Calculated properties

compound; symmetry; system; expt.; functional; remark; result
U2Ir2Sn; P4/mbm; -; -; PBEsol+SOC; doubtful; magnetic moment per atom 0.25 μB per atom
hexagonal CaPt3Al2; No. 191; -; -; r²SCAN; -; "unit-cell edge length a 5.594 angstrom; length of lattice vector c 3.900 angstrom; D_calc 10.67 g/cm^3; mean nearest-neighbour (NN) spacing 2.648 angstrom; mean Pt–neighbor distance (8 nearest neighbors) 2.665 angstrom"
tetragonal Ti2Ni; No. 139; (100) surface plane, 13.4-Å-thick slab; -; r2SCAN+rVV10; -; surface energy σ 2.67 J/m^2
CaCO3; P-1; (001) surface, 6.2 Å film; -; HSE06; -; "mean nearest-neighbour (NN) spacing 1.480 angstrom; film thickness measured between the outermost atomic centers 4.125 angstrom; min. internuclear distance 1.275 angstrom"
Ba4GaTaO8; Cmmm; Rb substituting for Ba (site 1 of 2), 12.5% Rb; -; PBEsol; -; "net spin magnetization integrated over the cell 1 μ_B; largest on-site spin moment 0.200 μ_B"
rhombohedral Hf2NbMo3; No. 166; substitutional Ta impurity at the Hf site, on 1 of 8 sublattice sites; -; TM; -; average DOS within approximately ±0.4 eV of the Fermi level 0.631 states/eV per atom
MnFeZnAl; Pmmm; -; -; LDA; doubtful: it includes the strain energy of another functional's geometry; enthalpy of mixing ΔH_mix from the P4/mmm end members Fe2ZnAl and Mn2ZnAl -14.79 meV/atom
tetragonal Cs3Au2Br; No. 123; (101) surface plane, 8.0-Å-thick slab; -; HSE06; -; "mean nearest-neighbour (NN) spacing 3.305 angstrom; film thickness measured between the outermost atomic centers 5.827 angstrom; min. internuclear distance 3.129 angstrom"
tetragonal La2O; No. 123; (110) surface plane, 12.8-Å-thick slab; -; r²SCAN; -; average DOS within approximately ±0.2 eV of the Fermi level 0.880 states/eV per atom
In8Se7S; P3m1; neutral S-on-Se antisite (site 7 of 7), 48-atom cell; -; HSE06+D3(BJ); -; "calculated maximum gap around the Fermi energy 1.185 eV; calculated HOMO-LUMO gap 1.185 eV"
NiBiF5; C2/c; Pb substituting for Bi, 1 in 4; -; PBEsol; "not the ground state; doubtful: the moment doesn't fit the electron count, so bands are partly filled on this k-mesh"; "net spin magnetization integrated over the cell 7.338 μ_B; largest on-site spin moment 1.661 μ_B"
rhombohedral CdZn5S6; No. 146; neutral interstitial Li atom, vs. pure elements, 24 atoms/cell; -; BLYP; doubtful: it includes the strain energy of another functional's geometry; formation energy E_f 1.11 eV
TaV2N; C2/m; -; -; LDA; -; "average DOS within approximately ±0.2 eV of the Fermi level 0.614 states/eV per atom; average Fermi velocity 3.166 10⁵ m/s"
trigonal CaMg2N2; No. 164; substitutional Bi impurity at the N site, on 1 of 12 sublattice sites; undoped CaMg2N2 (trigonal P-3m1): band gap 3.2 eV (powder, 300 K, diffuse reflectance); Hartree-Fock; -; "calculated maximum gap around the Fermi energy 8.110 eV; calculated HOMO-LUMO gap 8.110 eV"
orthorhombic AgSe2NbO7; No. 63; substitutional Al impurity at the Se site, on 1 of 8 sublattice sites; undoped AgSe2NbO7 (Cmcm): band gap 3.12 eV (powder, 295 K, diffuse reflectance); DD-RSH-CAM; doubtful; calculated maximum gap around the Fermi energy 2.764 eV
tetragonal Mo2FeB2; No. 127; substitutional Al impurity at the B site, on 1 of 12 sublattice sites; -; PBEsol; -; "average DOS within approximately ±0.4 eV of the Fermi level 0.572 states/eV per atom; DOS spin polarization near E_F -22.65 %; net spin magnetization integrated over the cell 10.63 μ_B; largest on-site spin moment 1.720 μ_B"
tetragonal NbAu4; No. 87; -; -; SevenNet-l3i5 (machine-learned potential); -; "polycrystalline shear modulus in the Voigt-Reuss-Hill approximation 15.26 GPa; isotropic Young's modulus in the Voigt–Reuss–Hill (VRH) scheme 44.27 GPa; single-crystal elastic constant C11 177.8 GPa; single-crystal elastic constant C12 132.7 GPa; single-crystal elastic constant C13 137.6 GPa; single-crystal elastic constant C33 173.4 GPa"
cubic SrCaSi; No. 216; (110) surface plane, 5.2-Å-thick slab; -; HSE12s; -; calculated band gap 0.59 eV
cubic Nb3Mo5; No. 229; substitutional Sn impurity at the Nb site, on 1 of 12 sublattice sites; -; r²SCAN; -; substitutional energy 1.35 eV
tetragonal MgSc2Ir; No. 123; (110) surface plane, 17.6-Å-thick slab; -; rev-vdW-DF2; doubtful; average DOS within approximately ±0.2 eV of the Fermi level 0.675 states/eV per atom
orthorhombic CsRb2TaS2Se2; No. 42; -; -; AM05; -; directionally averaged hole effective mass (harmonic mean) 1.565 m₀
ZnP2; Pna21; (010) surface, 5.1 Å film; -; r²SCAN; -; surface energy σ 1.05 J/m^2
Cu2MoCl6; R-3; sheet, 1 layer; -; PBEsol+SOC; -; "average DOS within approximately ±0.2 eV of the Fermi level 0.518 states/eV per atom; largest on-site spin moment 1.790 μ_B; maximum magnitude of the site-projected orbital moment 0.069 μ_B"
Ni5Ge; -; (100) film, roughly 11 Å in thickness, outermost Ni sites occupied by Co; -; r²SCAN; -; calculated band gap 0.00 eV
monoclinic NbPtGe; No. 11; (010) surface plane, 7.8-Å-thick slab; -; PBEsol; -; E_vac − E_F 4.64 eV
monoclinic Li3AgCu2P2S8; No. 5; -; -; SCAN+rVV10; doubtful: it includes the strain energy of another functional's geometry; enthalpy of mixing ΔH_mix from the Aem2 end members Ag2CuPS4 and Li2CuPS4 1.587 meV/atom
RbAu2PSe4; I222; -; -; HSE06; -; calculated E_g (direct) 2.282 eV
monoclinic AgCdGaTe3; No. 8; (010) surface plane, 6.7-Å-thick slab; -; MACE-MPA-0+D3(BJ) (machine-learned potential); -; surface energy σ 0.38 J/m^2
monoclinic In2Al4N3P3; No. 8; substitutional Se impurity at the P site (next to 2 Al and 2 In), dopant: Se, 8.33%; -; PBEsol; -; average DOS within approximately ±0.4 eV of the Fermi level 0.122 states/eV per atom
α-Nb2C; No. 62; substitutional Ta impurity at the Nb site (site 2 of 2), on 1 of 16 sublattice sites; -; r²SCAN; -; "unit-cell edge length a 10.97 angstrom; b 3.093 angstrom; length of lattice vector c 4.974 angstrom; ⟨d⟩ from the doped site to its 3 NNs 2.194 angstrom; relative variation of the volume per atom -0.117 %"
MgPb3Sn2Te6; P-1; -; -; HSE06; -; "calculated maximum gap around the Fermi energy 0.904 eV; calculated HOMO-LUMO gap 0.904 eV"
orthorhombic Sc3As2S; No. 71; (010) surface plane, 10.7-Å-thick slab; -; mBEEF; doubtful: it includes the strain energy of another functional's geometry; surface energy σ 0.58 J/m^2